Computed values

At the MACE-MPA-0 (machine-learned potential) level, Al1 Ni1 P1 (space group F-43m) shows a mean atomic volume of 14 A^3/atom. At the DFT-LDA level, Al2SbAs (space group P4/mmm) shows a mean atomic volume of 20 A^3/atom. At the r2SCAN-L level, B2 RhAl shows a mean atomic volume of 13 A^3/atom. At the r2SCAN meta-GGA level, AgAlTe2 (space group I-42d) (+1.6% biaxial strain in the (110) plane) shows a mean atomic volume of 31 A^3/atom. When unstrained AgAlTe2 (I-42d) is measured, the volume is 29.31 Å³/atom (diffraction). At the HSE06 hybrid DFT level, Al1 As2 Ga1 In3 Sb3 (space group Cm) shows a mean atomic volume of 30 A^3/atom. At the r2SCAN meta-GGA level, AuSn (space group P21/m) shows a mean atomic volume of 22 A^3/atom. Experiment gives AuSn (P63/mmc) a volume of 22.35 Å³/atom (diffraction). At the AM05 level, Cu1 Ge1 Zn1 (space group F-43m) shows a mean atomic volume of 15 A^3/atom. According to r2SCAN meta-GGA, F2 Ge1 Pb2 Te2 (space group P-4m2) has a mean atomic volume of 26 A^3/atom. According to r2SCAN meta-GGA, Al1 N1 Ta1 (space group P4/nmm) has a mean atomic volume of 13 A^3/atom. According to PET-OMat-S+D3(BJ) (machine-learned potential), Rb4Na2AsP (space group P-6m2) has a mean atomic volume of 34 A^3/atom. According to HSE06 hybrid DFT, Ge1 K2 Se1 Te1 (space group P2_1/m) has a mean atomic volume of 37 A^3/atom. At the HSE06 hybrid DFT level, ordered YSb0.2P0.8 (space group Immm) shows a mean atomic volume of 24 A^3/atom.